Crystal	Space group	System	experimental value	Method	Volume [Å³/atom]
monoclinic ZnCdSb4	Pc	-	-	HSE06	33.7
rhombohedral Ag2InSnSb2	R3m	-0.75% uniaxial strain along [0001]	-	BEEF-vdW	27.3
orthorhombic Nb11Fe	Immm	-	-	r2SCAN+rVV10	17.2
tetragonal Be2Mg2STe3	P-4m2	-	-	PBEsol+D3	24.2
tetragonal PdAu2Zn	I-4m2	-	-	PBEsol	15.5
orthorhombic Cs4Cu3Ag	Pmm2	+1% biaxial strain in the (001) plane	-	PBEsol	37.7
orthorhombic Mg2Zn2S3Te	Cmmm	-	-	AM05	19.0
trigonal CaMg5As4	P-3m1	-1.5% biaxial strain in the (10-10) plane	-	r2SCAN+rVV10	21.6
triclinic Al2SeSCl2	P-1	-	-	MACE-MPA-0+D3(BJ) (machine-learned potential)	25.6
orthorhombic MgTe2	Pnnm	-	MgTe2 (Pa-3): volume = 28.89 Å³/atom (diffraction)	PET-OMAD-S (machine-learned potential)	29.5
trigonal ZnGeSb	P-3m1	-	-	r2SCAN	26.8
vacancy-ordered double perovskite Rb2PtBr6	Fm-3m	-	-	PBEsol	31.0
CaAg3Ga2	Cmmm	-	-	PBEsol	19.0
Hf3Sb2	R-3m	-	-	OFR2	23.5
Ca2La4CoNi3	Cm	+2% biaxial strain in the (001) plane	-	r2SCAN+SOC	27.0
monoclinic Rb2HOBr	P2_1/m	+1% uniaxial strain along [001]	-	r2SCAN	26.5
hexagonal K2Ag2SeTe	P-6m2	-	-	SCAN+rVV10	28.5
YSc3O8	Cm	-	-	PBEsol	11.0
orthorhombic HfSnO4	Cmmm	at 5 GPa	-	r2SCAN	12.0
orthorhombic BaCu2HfS4	I222	+2.4% uniaxial strain along [100]	-	AM05	23.2
3R β-CuCNS	-	-1% uniaxial strain along [11-20]	unstrained CuCNS (Pbca): volume = 16.53 Å³/atom (diffraction)	PBEsol	16.5
tetragonal Ba2OPo	P4/nmm	-	-	r2SCAN	33.4
cubic ScCu4Cd	F-43m	-1.2% biaxial strain in the (110) plane	-	PBEsol	13.8
rhombohedral In4N3Sb	R3m	-	-	r2SCAN	19.9
C11b Cr2Al	I4/mmm	-1.6% biaxial strain in the (110) plane	-	r2SCAN	12.1
Pt9Al2Ga	P-3m1	-	-	SCAN+rVV10	14.2
rutile VO2	P42/mnm	at 10 GPa	VO2 (P42/mnm) at ambient pressure: volume = 9.77 Å³/atom (diffraction)	HSE06	9.4
monoclinic CsKO2Cl	Cm	-	-	HSEsol+SOC	26.5
orthorhombic GaAl3AsSb3	Amm2	at 2 GPa	-	r2SCAN	26.8
HgCd3SeTe3	P3m1	-	-	PET-OMat-S (machine-learned potential)	34.8
tetragonal TaPt	P4/nmm	-3% biaxial strain in the (100) plane	-	r2SCAN+D3(BJ)	16.2
rutile-type ZrO2	P4_2/mnm	at 2 GPa	ZrO2 (P21/c) at ambient pressure: volume = 11.88 Å³/atom (diffraction)	PET-OMat-S (machine-learned potential)	13.0